| Crystal | Space group | Case | measured | Method | Remark | Result |
|---|---|---|---|---|---|---|
| Hf2Nb2WC5 | #160 | R3m order with 20% unlike pairs | - | DFT-PBEsol | - | density of states N(E) averaged over approximately EF ± 0.4 eV 0.288 states/eV per atom |
| TaCu2 | #69 | - | - | AM05 | - | density of states N(E) averaged over approximately EF ± 0.4 eV 0.740 states/eV per atom |
| CoNi4Fe3 | #139 | - | - | v2-sregTM | doubtful | density of states N(E) averaged over approximately EF ± 0.4 eV 0.625 states/eV per atom; spin polarisation of the electronic states near the Fermi level -39.71 %; highest spin moment of any atom 2.777 Bohr magnetons |
| Fe2Cu3Ge | #194 | - | - | PBEsol+SOC | - | density of states N(E) averaged over approximately EF ± 0.4 eV 0.635 states/eV per atom; highest spin moment of any atom 2.590 Bohr magnetons; maximum on-site orbital magnetic moment (absolute value) 0.073 Bohr magnetons |
| VGa2O4 | #74 | - | - | N12 | - | density of states N(E) averaged over approximately EF ± 0.4 eV 0.168 states/eV per atom; spin polarisation of the electronic states near the Fermi level 37.09 %; highest spin moment of any atom 2.365 Bohr magnetons |
| Ti3VSi2N2 | P-3m1 | on the lattice of Ti3VAl2N2 | - | DFT-PBEsol | - | density of states N(E) averaged over approximately EF ± 0.4 eV 0.582 states/eV per atom |
| V2MoIr9 | #123 | - | - | HSEsol | - | density of states N(E) averaged over approximately EF ± 0.4 eV 0.449 states/eV per atom |
| W3InO9 | #183 | - | - | DFT-r2SCAN | - | density of states N(E) averaged over approximately EF ± 0.4 eV 0.164 states/eV per atom |
| FeCo3Pd | #2 | +1.5% uniaxial strain along [010] | - | DFT-PBEsol | - | density of states N(E) averaged over approximately EF ± 0.4 eV 1.055 states/eV per atom; spin polarisation of the electronic states near the Fermi level -57.55 %; highest spin moment of any atom 2.698 Bohr magnetons; strain energy Es 1.818 meV atom⁻¹; uniaxial stress (tension positive) 3.333 GPa |
| NiPt | #10 | - | Ni0.5Pt0.5 (alloy, Fm-3m): ordered moment 0.28 μB (for Ni, magnetic diffuse neutron scattering) | vdW-DF2 | - | density of states N(E) averaged over approximately EF ± 0.4 eV 1.504 states/eV per atom; spin polarisation of the electronic states near the Fermi level -31.49 %; highest spin moment of any atom 0.649 Bohr magnetons |
| InZrN2 | #123 | - | - | DFT-r2SCAN | - | density of states N(E) averaged over approximately EF ± 0.4 eV 0.285 states/eV per atom |
| Ba4Cu2Au | #2 | P-1 order | - | r2SCAN+D4 | - | density of states N(E) averaged over approximately EF ± 0.4 eV 0.800 states/eV per atom |
| ordered PtGe0.5Sn0.5 | #43 | - | - | r2SCAN+SOC | - | density of states N(E) averaged over approximately EF ± 0.4 eV 0.381 states/eV per atom |
| Ni6AlGaSi4 | P6/mmm | - | - | rVV10 | - | density of states N(E) averaged over approximately EF ± 0.4 eV 0.382 states/eV per atom |
| Au6Si2O7 | #12 | - | - | AM05 | - | density of states N(E) averaged over approximately EF ± 0.4 eV 0.139 states/eV per atom |
| Ni8AuCoSn2 | P3m1 | - | - | TM | - | density of states N(E) averaged over approximately EF ± 0.4 eV 1.008 states/eV per atom; spin polarisation of the electronic states near the Fermi level -24.07 %; highest spin moment of any atom 1.780 Bohr magnetons |
| Sr6TaO8 | #225 | - | - | WC | - | density of states N(E) averaged over approximately EF ± 0.4 eV 0.307 states/eV per atom |
| NbW3Se6Te2 | #187 | -1.6% uniaxial strain along [1-100] | - | rev-vdW-DF2 | - | density of states N(E) averaged over approximately EF ± 0.4 eV 0.255 states/eV per atom; strain energy Es 1.822 meV atom⁻¹; uniaxial stress (tension positive) -1.698 GPa |
| InB5P3As3 | #8 | +3% shear strain between [100] and [010] | - | DFT-PBEsol | - | density of states N(E) averaged over approximately EF ± 0.4 eV 0.120 states/eV per atom; strain energy Es 3.297 meV atom⁻¹; shear stress component 2.432 GPa |
| MnP | Pnma | - | ordered moment 1.29 μB (for Mn, roughly, in the ferromagnetic phase) | DFT-PBEsol | - | density of states N(E) averaged over approximately EF ± 0.4 eV 0.721 states/eV per atom; spin polarisation of the electronic states near the Fermi level -16.30 %; highest spin moment of any atom 1.314 Bohr magnetons |
| HfPd9Si2 | #123 | - | - | DFT (LDA) | - | density of states N(E) averaged over approximately EF ± 0.4 eV 0.371 states/eV per atom |
| La2Y4Li5Ag | #139 | - | - | DFT-PBEsol | - | density of states N(E) averaged over approximately EF ± 0.4 eV 1.193 states/eV per atom |
| ordered SnReSe2.5Te1.5 | #156 | at 2 GPa | - | vdW-DF-C09 | doubtful: the average over energy may be far from the value at the Fermi level itself, and can even change the other way | density of states N(E) averaged over approximately EF ± 0.4 eV 0.576 states/eV per atom |
| Mg2Pt9Ir | #123 | - | - | r2SCAN+rVV10 | - | density of states N(E) averaged over approximately EF ± 0.4 eV 0.815 states/eV per atom; spin polarisation of the electronic states near the Fermi level 0.15 % |